Calculations on ordered Sn0.25Si0.25Ge0.5 [P-4m2] ([001] axis strained uniaxially by +3.6%) with GGA-PBE yield a lowest optical-branch frequency at the BZ center (negative for an imaginary mode) of 47.77 cm^-1.
In experiments on Ba2CoMoO6 (Fm-3m), the ordered moment is 2 μB (for Co, 4 K, neutron diffraction). With LDA, we obtain for Ba2CoMoO6 [Fm-3m] a N(E) within ~0.2 eV of EF of 0.445 states/eV per atom, a spin polarization near the Fermi level of -99.50 % and a largest single-site spin moment (m_max) of 2.554 Bohr magnetons.
In the lab, unstrained Sn4Pt (Ccce) shows a volume of 23.39 Å³/atom (diffraction). Calculations on Sn4Pt [Ccce] (+1% isotropic strain within the (001) plane) with revPBE yield an average volume per atom of 25.9 Å³/atom.
With SevenNet-l3i5 (machine-learned potential), we obtain for Ca2TiSnO6 [Pmm2] an average volume per atom of 13.0 Å³/atom.
With LDA, we obtain for L10 NiCu [P4/mmm] (-1% uniaxial strain along [110]) a lattice constant a of 2.433 Å, a lattice constant c of 3.521 Å, a ρ of 9.740 g/cc, a mean distance to the closest neighbouring atom of 2.433 Å, a d_min(Ni–first shell) of 2.433 Å and a maximum first-shell bond length around nickel of 2.470 Å.
Calculations on a nanosheet of ordered WS1.5Se0.5 (uniaxially strained by +1.5% along a shortest lattice vector) with GGA-PBEsol yield a lateral strain ε_lat (in-plane) of -0.305 %.
With HSE, we obtain for Al2NP [R3m] (+2.4% isotropic strain within the (0001) plane) a calculated minimum direct band gap of 0.363 eV.
With GGA-PBE, we obtain for Al2RuLa3O9 [P4/mmm] a net spin moment of 0.05 μ_B/atom.